Crystal, Symmetry, System, Theory, Remark, Result, experimental value
dicobalt silicide, Pnma, "lithium incorporated on the silicon sublattice, substitution level 1/8", r²SCAN, -, lattice parameter along the a axis 4.857 angstrom; unit-cell parameter b 3.709 angstrom; c-axis length 7.017 angstrom; mean dopant-site bond length (CN = 10) 2.421 angstrom; volume change per atom 0.868 %, -
hafnium silicate, I4₁/amd, "iridium incorporated on the hafnium sublattice, substitution level 1/8", HSE06, -, lattice parameter along the a axis 6.549 angstrom; c-axis length 6.022 angstrom; volume change per atom -0.232 %, -
Bi₂SSb₂Te₅, P2/m, -, r2SCAN+D3(BJ), -, lattice parameter along the a axis 7.377 angstrom; unit-cell parameter b 4.272 angstrom; c-axis length 10.54 angstrom; theoretical density 6.847 g/cm³; average nearest-neighbor distance 3.013 angstrom; β angle of the conventional unit cell 103.5 degrees, -
ZnCN2, R-3m, -, r²SCAN, -, lattice parameter along the a axis 3.240 angstrom; c-axis length 14.03 angstrom, -
Cd₃S₅Zn₂, C2, -, HSE06, -, lattice parameter along the a axis 12.67 angstrom; unit-cell parameter b 5.706 angstrom; c-axis length 8.966 angstrom; theoretical density 4.517 g/cm³; average nearest-neighbor distance 2.412 angstrom; β angle of the conventional unit cell 134.5 degrees, -
Ir5Sn7, I4mm, "Pt substituting for Ir (9-fold site), 1 in 15", r²SCAN, -, lattice parameter along the a axis 8.594 angstrom; c-axis length 6.503 angstrom; mean dopant-site bond length (CN = 9) 2.813 angstrom; volume change per atom 0.409 %, -
GeO₈SiSn₂, C2, -, PBEsol, -, lattice parameter along the a axis 7.033 angstrom; unit-cell parameter b 7.024 angstrom; c-axis length 7.670 angstrom; theoretical density 4.086 g/cm³; average nearest-neighbor distance 1.741 angstrom; β angle of the conventional unit cell 90.37 degrees, -
rhombohedral arsenic tritelluride, -, "rhodium incorporated on the arsenic sublattice, substitution level 1/14", r2SCAN+D3(BJ), -, lattice parameter along the a axis 4.029 angstrom; c-axis length 29.63 angstrom; mean dopant-site bond length (CN = 6) 2.685 angstrom; volume change per atom -1.252 %, -
SSeZr, Pmn2₁, -, HSE06+D3, -, lattice parameter along the a axis 3.722 angstrom; unit-cell parameter b 6.431 angstrom; c-axis length 12.52 angstrom; theoretical density 4.481 g/cm³; average nearest-neighbor distance 2.592 angstrom; average interlayer distance d 6.262 angstrom, -
yttrium scandate, Imma, -, r²SCAN, -, lattice parameter along the a axis 5.605 angstrom; unit-cell parameter b 8.101 angstrom; c-axis length 5.509 angstrom, -
AgCu₂Mg₃, P4/mmm, -, r²SCAN, -, lattice parameter along the a axis 3.138 angstrom; c-axis length 9.838 angstrom; theoretical density 5.278 g/cm³; average nearest-neighbor distance 2.734 angstrom; shortest nearest-neighbor distance 2.700 angstrom, -
CO₂Rb, Pbam, -, r²SCAN, -, lattice parameter along the a axis 6.305 angstrom; unit-cell parameter b 11.31 angstrom; c-axis length 3.602 angstrom; theoretical density 3.350 g/cm³; average nearest-neighbor distance 1.679 angstrom; shortest nearest-neighbor distance 1.255 angstrom, "a = 6.295, b = 11.288, c = 3.622 Å (diffraction, on the paper's own axes)"
Se₈Sn₂Zr₃, C2/m, -, HSE06, -, lattice parameter along the a axis 14.88 angstrom; unit-cell parameter b 7.766 angstrom; c-axis length 6.761 angstrom; theoretical density 5.080 g/cm³; average nearest-neighbor distance 2.665 angstrom; β angle of the conventional unit cell 106.9 degrees, -
GaPSr, Pnma, -, r²SCAN, -, lattice parameter along the a axis 7.271 angstrom; unit-cell parameter b 4.608 angstrom; c-axis length 8.719 angstrom, -
Rb2LiAs, Cmcm, "Cd substituting for Li, 1 in 8", r²SCAN, -, lattice parameter along the a axis 10.66 angstrom; unit-cell parameter b 8.297 angstrom; c-axis length 6.237 angstrom; mean dopant-site bond length (CN = 2) 2.598 angstrom; volume change per atom 1.734 %, -
AlGa₅P₄Sb₂, Pmm2, "germanium incorporated on the phosphorus sublattice (next to 4 Ga), substitution level 1/8", r²SCAN, -, lattice parameter along the a axis 4.004 angstrom; unit-cell parameter b 12.13 angstrom; c-axis length 5.713 angstrom; mean dopant-site bond length (CN = 4) 2.430 angstrom; volume change per atom 0.940 %, -
Mg₄Sr, I4/m, -, r²SCAN, -, lattice parameter along the a axis 7.226 angstrom; c-axis length 5.377 angstrom; theoretical density 2.186 g/cm³; average nearest-neighbor distance 3.000 angstrom; shortest nearest-neighbor distance 2.882 angstrom, -
Pb₂SeTe, Pm, "arsenic incorporated on the tellurium sublattice (site 2 of 3), substitution level 1/6", r²SCAN, -, lattice parameter along the a axis 6.378 angstrom; unit-cell parameter b 6.289 angstrom; c-axis length 10.02 angstrom; mean dopant-site bond length (CN = 6) 3.035 angstrom; volume change per atom -3.334 %, -
strontium uranate, R-3m, "sulfur incorporated on the oxygen sublattice (10-fold site), 3.57% S substitution", r²SCAN, -, lattice parameter along the a axis 4.019 angstrom; c-axis length 18.37 angstrom; mean dopant-site bond length (CN = 10) 2.766 angstrom; volume change per atom 4.041 %, -
S₃Se₂Sn₃Te, P1, "antimony incorporated on the tellurium sublattice, substitution level 1/4", r2SCAN+D3(BJ), -, lattice parameter along the a axis 3.767 angstrom; unit-cell parameter b 6.356 angstrom; c-axis length 10.08 angstrom; mean dopant-site bond length (CN = 3) 2.758 angstrom; volume change per atom 1.951 %, -
IrAl6Si2, P31m, "Ag substituting for Ir, 1 in 6", r²SCAN, -, lattice parameter along the a axis 6.649 angstrom; c-axis length 3.772 angstrom; mean dopant-site bond length (CN = 9) 2.657 angstrom; volume change per atom 0.579 %, -
AgAl₈Y₂, Cmmm, "tin incorporated on the aluminum sublattice (site 2 of 3), substitution level 1/24", r²SCAN, -, lattice parameter along the a axis 6.150 angstrom; unit-cell parameter b 6.155 angstrom; c-axis length 11.21 angstrom; mean dopant-site bond length (CN = 12) 3.114 angstrom; volume change per atom 1.540 %, -
CaPt4Ag, F-43m, "In substituting for Ag, 1 in 8", r²SCAN, -, lattice parameter along the a axis 7.544 angstrom; mean dopant-site bond length (CN = 16) 3.167 angstrom; volume change per atom 0.298 %, -
gamma-pentaniobium trisilicide, -, "gadolinium incorporated on the niobium sublattice (8-fold site), substitution level 1/20", PBEsol, -, lattice parameter along the a axis 7.544 angstrom; c-axis length 5.260 angstrom; mean dopant-site bond length (CN = 8) 2.733 angstrom; volume change per atom 1.665 %, -
Ca₅Ga₂Pd, Fmmm, -, PBEsol, "doubtful: the k-mesh, or the interpolation on it, may be too coarse", lattice parameter along the a axis 10.62 angstrom; unit-cell parameter b 10.66 angstrom; c-axis length 15.26 angstrom, -
BrI₂Ti, Amm2, -, r2SCAN+D3(BJ), -, lattice parameter along the a axis 6.274 angstrom; unit-cell parameter b 12.04 angstrom; c-axis length 7.111 angstrom, -
CrHf₄N₃, P6₃/mmc, "titanium incorporated on the hafnium sublattice (3-fold site), 12.5% Ti substitution", PBEsol, -, lattice parameter along the a axis 3.132 angstrom; c-axis length 24.20 angstrom; mean dopant-site bond length (CN = 3) 2.139 angstrom; volume change per atom -1.974 %, -
Zr3Pt4, R-3, "Co substituting for Pt (site 1 of 3), 1 in 16", r²SCAN, -, lattice parameter along the a axis 12.55 angstrom; c-axis length 5.539 angstrom; mean dopant-site bond length (CN = 8) 2.715 angstrom; volume change per atom -1.171 %, -
Al₄Ge₂Y₃, P31m, "arsenic incorporated on the germanium sublattice, substitution level 1/6", r²SCAN, -, lattice parameter along the a axis 7.118 angstrom; c-axis length 4.153 angstrom; mean dopant-site bond length (CN = 9) 2.936 angstrom; volume change per atom -0.095 %, -
Co₂N₂Sr, I4/mcm, -, r²SCAN, -, lattice parameter along the a axis 6.000 angstrom; c-axis length 8.311 angstrom, -
Fe₂MoV₅, I4/mmm, -, r²SCAN, -, lattice parameter along the a axis 5.866 angstrom; c-axis length 5.844 angstrom, -
Mo5Sb4, I4/m, "Pb substituting for Sb, 1 in 12", r²SCAN, -, lattice parameter along the a axis 10.18 angstrom; c-axis length 3.447 angstrom; mean dopant-site bond length (CN = 6) 2.888 angstrom; volume change per atom 0.192 %, -